Computed values

orthorhombic CuGeO$_3$, +1% (001) biaxial strain by r²SCAN+D3(BJ) (remark: not the ground state) → lattice constant a 8.332 Å, lattice constant b 2.966 Å, lattice constant c 4.793 Å, density 5.163 g/cm³, mean distance to the nearest neighbour 1.790 Å, shortest distance from Cu to its first shell of neighbours 1.938 Å; vs observed: CuGeO3 (orthorhombic uniform (undistorted) phase, Pmma): a = 4.81, b = 8.47, c = 2.941 Å (300 K, Pbmm setting, diffraction, on the paper's own axes); unstrained CuGeO3 (Pmma): density = 5.1 g/cm³ (300 K)
In1 Mg1 S4 Sc1 (Imma) by DFT-r2SCAN → lattice constant a 7.534 Å, lattice constant b 7.568 Å, lattice constant c 10.73 Å, density 3.391 g/cm³, mean distance to the nearest neighbour 2.501 Å